Simulation summary

* Zn3Se2S (space group Pm): HSE06 hybrid DFT computed band gap 2.69 eV
* Ge2 Nb3 Pt3 Si1 (space group P$\bar{6}$2m, No. 189): r2SCAN meta-GGA computed band gap 0.00 eV
* Ag1 Cu3 (space group Pmmn, No. 59), on the lattice of AgAl3: DFT (PBEsol) computed band gap 0.00 eV
* Ba1 Bi1 La1 O6 Sr1 (space group Cm, No. 8): GW (G0W0 from r2SCAN) computed band gap 3.88 eV
* C$_{6}$H$_{16}$B$_{2}$Cl$_{4}$N$_{2}$ (space group P$\bar{1}$, No. 2): HSE06+D3 computed band gap 7.43 eV
* Bi1 Cl6 Cs1 Ge1 (space group P312, No. 149): r2SCAN meta-GGA computed band gap 3.46 eV
* Ca3 In3 Mg1 Sr1 (space group R3m, No. 160), R3m order with 25% unlike pairs: HSE06 hybrid DFT computed band gap 0.00 eV
* NbRh2Fe (space group P4/mmm): PBEsol+DMFT computed band gap 0.00 eV
* C4 N4 Ni1 Zn1 (space group P4$_{2}$/mcm, No. 132), at 3 GPa: HSE06 hybrid DFT computed band gap 5.29 eV
* ordered Cd$_{0.75}$Zn$_{0.25}$S$_{0.5}$Te$_{0.5}$ (space group P3m1, No. 156): HSE06 hybrid DFT computed band gap 1.05 eV
* AgCuHgGeTe4 (space group I-4), +1.6% uniaxial strain along [110], other dimensions held: optPBE-vdW computed band gap 0.00 eV
* C40 CrSi2 (space group P6222), +0.5% uniaxial strain along [0001]: vdW-DF-C09 computed band gap 0.36 eV; vs lab value: unstrained CrSi2 (hexagonal C40, P6222): band gap 0.4 eV (quoted from earlier experiments)